[MACE-MPA-0+D3(BJ) (machine-learned potential)] Ba2InSbO6 [P4/mmm]: atomic volume = 14.7 Å³ per atom
[PBE+D3(BJ)] AlGaSe2Te [R3m, rhombohedral] (remark: without LO-TO splitting): maximum zone-center phonon frequency (no LO-TO splitting) = 338 cm-1
[DFT-LDA] germanium nitride (Ge3N4) [P31c, trigonal]: atomic volume = 12.3 Å³ per atom
[DFT-LDA] ordered LiTa0.5Nb0.5O3 [R3, rhombohedral], uniaxial [0001] strain of +3.6%, laterally clamped: calculated band gap = 3.26 eV
[GGA-PBE] MnSiSb2 [P3m1, trigonal]: DOS near E_F (about ±0.2 eV) = 0.482 states/eV per atom, Fermi-surface average of v_F = 4.134 10⁵ m/s, spin polarization P close to the Fermi level = -39.49 %, maximum spin magnetic moment on a single atom = 3.225 Bohr magnetons
[PBE+D3(BJ)] ordered W0.5Mo0.5Se2 [Pmma, orthorhombic], -1% isotropic strain within the (100) plane: calculated band gap = 0.78 eV [measured: W0.5Mo0.5Se2 (monolayer, P63/mmc): optical gap = 1.65 eV (monolayer, 12 K, photoluminescence)]
[HSE06@PBE] ordered Hf0.25Zr0.75S2 [Pm, monoclinic]: calculated band gap = 1.98 eV
[PBE+D3(BJ)] In2B4N3P3 [Amm2], at 6 GPa: calculated band gap = 0.00 eV
[GGA-PBEsol] ordered In0.75Ga0.25N [Pm, monoclinic], uniaxial strain ε = +0.8% along [010]: maximum first-shell In–neighbour separation r_max = 2.200 Å, mean ε_trans = -0.244 %
[SevenNet-0+D3(BJ) (machine-learned potential)] Ge4N4SO [Cm, monoclinic]: bulk elastic modulus = 64 GPa
[GFN1-xTB (tight binding)] hexagonal diamond tin [P6_3/mmc, hexagonal]: atomic volume = 34.5 Å³ per atom [measured: Sn (I41/amd): volume = 27.05 Å³/atom (diffraction)]
[B3LYP] magnesium aluminate (MgAl2O4) [Fd-3m, cubic], in the MgGa2O4 lattice: calculated band gap = 6.65 eV